1. Cu2ZnCdGa2S6 in P1: hybrid DFT (HSE06) volume 20 Å³/atom
2. NbS$_2$ (niobium disulfide) in P6$_3$/mmc, #194, [11$\bar{2}$0] axis strained uniaxially by -2%: r2SCAN+D3(BJ) volume 19 Å³/atom
3. CdAu$_4$As$_2$ in R$\bar{3}$m, #166: DFT (LDA) volume 18 Å³/atom
4. CaSrZr$_2$O$_6$ in I$\bar{4}$2m, #121, 4 GPa: DFT (PBEsol) volume 13 Å³/atom
5. NpZn$_3$ in Pm$\bar{3}$m, #221: DFT (r2SCAN) (remark: not the ground state) volume 19 Å³/atom
6. C14H14Cl2HgN2O in P-1: rVV10 (remark: doubtful: the cell isn't fully relaxed) volume 11 Å³/atom; vs measured: volume 11.55 Å³/atom (293 K, diffraction)
7. SrLa$_2$Ag$_3$Au$_3$ in P$\bar{6}$2m, #189: DFT (r2SCAN) volume 25 Å³/atom
8. GaAl$_6$Sb$_4$As$_3$ in R3m, #160: PET-MAD-S 1.6 (machine-learned potential) volume 27 Å³/atom
9. In$_3$GaPSb$_3$ in Pm, #6: DFT (PBEsol) volume 31 Å³/atom
10. MgAu$_2$F$_{12}$ in P$\bar{4}$m2, #115: r2SCAN+D3(BJ) volume 15 Å³/atom
11. SrAuO$_2$ in R$\bar{3}$m, #166: hybrid DFT (HSE06) volume 20 Å³/atom
12. Mg$_4$PtPd$_2$Ag in R$\bar{3}$m, #166: vdW-DF3-opt2 volume 16 Å³/atom
13. KBiNb2O6 in I-42m: DFT (r2SCAN) volume 13 Å³/atom
14. HfZr2NbO8 in I4/mmm: DFT (PBEsol) volume 11 Å³/atom
15. Cu$_2$GaMnSe$_4$ in I$\bar{4}$2m, #121: DFT (r2SCAN) volume 22 Å³/atom
16. SrTa$_2$Nb$_2$O$_{11}$ in Cm, #8: hybrid DFT (HSE06) volume 16 Å³/atom
17. Cu3Au-type VIr$_3$, 2 GPa: DFT (PBEsol) volume 14 Å³/atom; vs measured: VIr3 (Pm-3m) at ambient pressure: volume 13.85 Å³/atom (diffraction)
18. CaCrRh2 in P4/mmm, at 6 GPa: OFR2 volume 15 Å³/atom
19. Cr$_5$Ge in Cmmm, #65: DFT (r2SCAN) volume 12 Å³/atom
20. CrMoRu$_6$ in P$\bar{6}$m2, #187: MACE-MPA-0 (machine-learned potential) volume 14 Å³/atom
21. cubic potassium niobate, [001] axis strained uniaxially by +1%: vdW-DF-C09 volume 13 Å³/atom; vs measured: unstrained KNbO3 (P4mm): volume 12.98 Å³/atom (diffraction)
22. Li2InAsI6 in No. 148: hybrid DFT (HSE06) volume 38 Å³/atom
23. MgHf$_5$ in P$\bar{6}$2m, #189: DFT (r2SCAN) volume 22 Å³/atom
24. MnS in P63mc: MACE-MPA-0 (machine-learned potential) (remark: not the ground state) volume 23 Å³/atom; vs measured: MnS (F-43m): volume 21.95 Å³/atom (diffraction)